PbBi₂O₄ (No. 166) / r2SCAN+rVV10 / ΔE_f: -1.2 eV per atom
ordered BeZn₀.₅Cd₀.₅S₂ (No. 7), constrained to the Be₂ZnCdSe₄ lattice / HSE06 / calculated VBM–CBM gap: 3.4 eV
NbIrCo (No. 194) / r²SCAN (remark: without LO-TO splitting) / maximum zone-center phonon frequency (no LO-TO splitting): 247 1/cm
CaScNi₂Al₄ (No. 38) / HSE06 / density of electronic states g(E) within roughly 0.2 eV on either side of the Fermi level: 0.393 states/eV per atom
CuMgPtSb (No. 216) / N12-SX / density of electronic states g(E) within roughly 0.2 eV on either side of the Fermi level: 0.152 states/eV per atom / average Fermi velocity: 8.319 10⁵ m/s
K₂ZnSe₂ (No. 72) / r2SCAN0+SOC / calculated VBM–CBM gap: 4.1 eV [experiment: band gap 3.4 eV (powder, diffuse reflectance)]
TiTaN (No. 129) / LDA / calculated VBM–CBM gap: 0.0 eV
ordered ScSe₀.₅Te₀.₅ (No. 166) / r²SCAN / mass per unit volume: 5.386 g cm⁻³ / mean nearest-neighbour distance: 2.769 angstrom / cell parameter a: 4.000 angstrom / c lattice constant: 19.79 angstrom / average of the 6 shortest interatomic distances from the Te site: 3.000 angstrom
BeLi₂SiTe₄ (No. 82) / PBEsol / electron effective mass m*: 0.56 m0
BeCuGaSe₃ (No. 8) / PBEsol+D3(BJ) / calculated VBM–CBM gap: 0.8 eV
RbBaSb (No. 194) / PBEsol / ΔE_f: -0.8 eV per atom
ordered Zr₀.₅Ti₀.₅B₂ (No. 71) / PBEsol / ΔE_f: -1.1 eV per atom